How well do first-principles methods describe BiPS4 (Ibca)?

Volume
- calculated, rev-vdW-DF2: 23.82 Å³/atom
- calculated, r2SCAN+rVV10: 23.85 Å³/atom
- calculated, rVV10: 24.46 Å³/atom
- calculated, DFT (r2SCAN): 24.72 Å³/atom
- calculated, hybrid DFT (HSE06): 25.14 Å³/atom
- calculated, optB86b-vdW: 23.69 Å³/atom
- calculated, OFR2: 23.7 Å³/atom
- calculated, DFT (PBEsol): 23.1 Å³/atom
- calculated, PBE0: 25.12 Å³/atom
- calculated, r2SCAN+D3: 23.79 Å³/atom
- calculated, vdW-DF3-opt2: 23.54 Å³/atom
- calculated, revTPSS: 24.21 Å³/atom
- calculated, AM05: 24.08 Å³/atom
- calculated, DFT (PBE): 25.43 Å³/atom
- experiment: 24.13 Å³/atom (diffraction)

Density
- calculated, r2SCAN+rVV10: 4.27 g/cm³
- experiment: 4.18 g/cm³ (single crystal, directly measured density)